| Crystal | Symmetry | System | Theory | Remark | Result | expt. |
|---|---|---|---|---|---|---|
| AgPtY₂ | Fm3̄m | - | PBEsol | - | compression modulus 99 GPa | - |
| TaNaOCl₄ | C2 | (100)-plane biaxial strain: -1.6% | LDA | - | energy difference ΔE with respect to the unstrained lattice 6.537 meV atom⁻¹; mean in-plane normal stress in the tension-positive convention -3.159 GPa | - |
| PbPt₂Ti₂Si | R3m | - | HSE06 | - | computed smallest direct gap 1.476 eV | - |
| SnHfS₂Se₂ | P3̄m1 | - | PBE0 | - | computed smallest direct gap 2.289 eV | - |
| Ga₂SbBi | I4̄2d | - | PBEsol | - | modulus of rigidity (Hill average) 25.23 GPa; isotropic Young's modulus in the Voigt–Reuss–Hill (VRH) scheme 64.07 GPa; c11 69.80 GPa; c12 34.36 GPa; c13 34.69 GPa; c33 70.32 GPa | - |
| Zn₂In₂MgSr | P3̄m1 | - | PET-OMAD-S (machine-learned potential) | without LO-TO splitting | top zone-centre optical mode 178 1/cm | - |
| GeTiO₄ | Cc | (100)-plane biaxial strain: +2% | r²SCAN | doubtful: the cells may differ in a second way, such as a distortion that only some of them made, so their differences needn't come from the stated change | energy difference ΔE with respect to the unstrained lattice 0.329 meV atom⁻¹; mean in-plane normal stress in the tension-positive convention 0.133 GPa | - |
| NiAs-type TiS | - | (101̄0)-plane biaxial strain: -0.8% | r²SCAN | - | cell volume per atom 14.7 Å³ per atom | unstrained TiS (P63/mmc): volume = 15.18 Å³/atom (diffraction) |
| BaSn2N2 | R-3m | - | HSE06+D3(BJ) | - | computed band-gap energy 0.36 eV | - |
| Zn₅CdSSe₅ | Pm | - | LDA | - | m_h* (harmonic average over directions) 0.217 m_e | - |
| Cu₂Sr | I4₁/amd | - | PBEsol | - | DOS within ~0.2 eV of E_F 0.417 states/eV per atom; Drude plasma energy ħω_p averaged over directions 4.352 eV; in-plane Drude plasma frequency 3.820 eV; intraband plasma energy for polarisation parallel to the c axis 5.258 eV; ⟨ρλ⟩ (orientational average) 16.90 10⁻¹⁶ Ω m²; (ρλ)_ab 23.06 10⁻¹⁶ Ω m² | - |
| KBO₂ | I4̄2d | - | MACE-MPA-0 (machine-learned potential) | - | c11 289.7 GPa; c12 64.80 GPa; c13 94.28 GPa; c33 194.3 GPa; c44 -35.84 GPa | - |
| CdHfSc₂C | P4/mmm | - | PET-OMAD-S (machine-learned potential) | - | E_f -0.52 eV per atom | - |
| Ta4GaZnC2 | P-6m2 | - | PET-OMat-S (machine-learned potential) | - | softest optical mode frequency at q = 0 (negative if unstable) 52.62 1/cm | - |
| Li2H4O2BrI | Pmm2 | +0.5% uniaxial strain along [001] | mTASK | - | computed band-gap energy 7.13 eV | - |
| NiPd | R3̄m | - | optB88-vdW | - | magnetic moment per atom 0.54 μB/atom | - |